crystal; symmetry; theory; result; experimental value
DyNiSb; F-43m, cubic; r²SCAN+D4; lattice constant a 6.289 Å; a = 6.308 Å (diffraction)
ErVO4; I41/amd; BLYP; "lattice constant a 7.194 Å; lattice constant c 6.339 Å"; a = 7.101, c = 6.274 Å (X-ray powder diffraction)
FeB-type YNi; -; GGA-PBE; "lattice constant a 7.177 Å; lattice constant b 4.135 Å; lattice constant c 5.491 Å"; a = 7.12 Å (single crystal, single-crystal rotation and Weissenberg X-ray photographs, on the paper's own axes)
rock-salt barium selenide; Fm-3m, cubic; optB88-vdW; lattice constant a 6.620 Å; a = 6.6 Å (cubic, 298 K)
lanthanum oxysulfate; C2/c, monoclinic; r²SCAN+D4; "lattice constant a 14.370 Å; lattice constant b 4.274 Å; lattice constant c 8.360 Å; cell angle β 107.03 degrees"; a = 14.349, b = 4.285, c = 8.386 Å (powder, neutron and X-ray diffraction, on the paper's own axes)
InVO4; Cmcm; revPBE; "lattice constant a 5.825 Å; lattice constant b 8.803 Å; lattice constant c 6.801 Å"; a = 5.765, b = 8.542, c = 6.592 Å (diffraction, on the paper's own axes)
MgCu2-type lanthanum dialuminide; -; r2SCAN meta-GGA; lattice constant a 8.134 Å; a = 8.18 Å (C15 (Cu2Mg type), diffraction)
brownmillerite-type Sr2Co2O5; Ima2, orthorhombic; MS2; "lattice constant a 16.027 Å; lattice constant b 5.439 Å; lattice constant c 5.362 Å"; a = 5.47, b = 5.574, c = 15.745 Å (brownmillerite, on the paper's own axes)
sulvanite Cu3VS4; P-43m; BLYP; lattice constant a 5.576 Å; a = 5.37 Å
Rb2In2(Te4O10)(TeO3)2; P-1, triclinic; AM05; "lattice constant a 5.808 Å; lattice constant b 7.697 Å; lattice constant c 11.159 Å; cell angle α 78.82 degrees; cell angle β 89.81 degrees; cell angle γ 72.58 degrees"; -
silver antimonate; Fd-3m, cubic; GGA-PBEsol; lattice constant a 10.288 Å; a = 10.27 Å (powder X-ray diffraction)
chalcopyrite-type zinc tin phosphide; -; r²SCAN+rVV10; "lattice constant a 5.631 Å; lattice constant c 11.283 Å"; a = 5.65, c = 11.3 Å (chalcopyrite, 298 K)
cadmium metasilicate; P2_1/c, monoclinic; BEEF-vdW; "lattice constant a 7.090 Å; lattice constant b 7.368 Å; lattice constant c 15.376 Å; cell angle β 95.07 degrees"; a = 6.946, b = 7.256, c = 15.07 Å (on the paper's own axes)
perovskite potassium nickel trifluoride; Pm-3m, cubic; vdW-DF-cx; lattice constant a 3.998 Å; a = 4.012 Å (perovskite, cubic or pseudocubic cell)
claudetite I (arsenic(III) oxide); -; r2SCAN meta-GGA; "lattice constant a 4.584 Å; lattice constant b 13.166 Å; lattice constant c 6.822 Å; cell angle β 127.60 degrees"; a = 4.546, b = 13.001 Å (X-ray diffraction, on the paper's own axes)
honeycomb sodium iridate; -; MS2; "lattice constant a 5.463 Å; lattice constant b 9.439 Å; lattice constant c 5.550 Å; cell angle β 109.56 degrees"; a = 5.427, b = 9.395, c = 5.614 Å (monoclinic honeycomb, single crystal, x-ray diffraction, on the paper's own axes)
Ru2TiGe; Fm-3m; vdW-DF3-opt2; lattice constant a 6.043 Å; a = 6.034 Å (polycrystal, 300 K, powder X-ray diffraction)
tephroite (manganese(II) orthosilicate); -; PBE+U; "lattice constant a 10.794 Å; lattice constant b 6.336 Å; lattice constant c 4.967 Å"; a = 10.596, b = 6.257, c = 4.902 Å (diffraction, on the paper's own axes)
chalcopyrite copper indium telluride; -; revPBE+D3; "lattice constant a 6.173 Å; lattice constant c 12.369 Å"; a = 6.2, c = 12.44 Å
Co2TiSi; Fm-3m, cubic; BLYP; lattice constant a 5.825 Å; a = 5.743 Å
AlB2-type niobium diboride; -; DFT-LDA; "lattice constant a 3.075 Å; lattice constant c 3.274 Å"; a = 3.1, c = 3.264 Å (C32, Nb-rich)
diamond-cubic germanium; -; OFR2; lattice constant a 5.646 Å; a = 5.658 Å (diamond cubic, high purity)
alpha-quartz-type gallium orthoarsenate; -; AM05; "lattice constant a 5.076 Å; lattice constant c 11.517 Å"; a = 4.997, c = 11.386 Å (experimental value quoted from Cambon et al.)
Bi3(TeO6)(BO3); P6_3, hexagonal; PBE+D3; "lattice constant a 8.870 Å; lattice constant c 5.801 Å"; a = 8.751, c = 5.898 Å (293 K, diffraction)